First-principles data

trigonal Ru5RhPt2 (P3m1, no. 156) / MS0 / computed band gap: 0.0 eV
PrTlMo2O8 (P4/nnc) / DFT (PBEsol) / lattice constant a: 6.223 Å / lattice constant c: 9.539 Å [observed: a = 6.317, c = 9.553 Å (single crystal, X-ray diffraction)]